niobium(II) oxide (NbO) in Pm$\bar{3}$m, no. 221, at a pressure of 7.5 GPa by DFT-PBEsol => atomic volume 11.9 Å³/atom; vs expt.: NbO (Pm-3m) at ambient pressure: volume = 12.44 Å³/atom (diffraction)
SrPbP in P4/nmm, at 4.5 GPa by r²SCAN+SOC => atomic volume 27.5 Å³/atom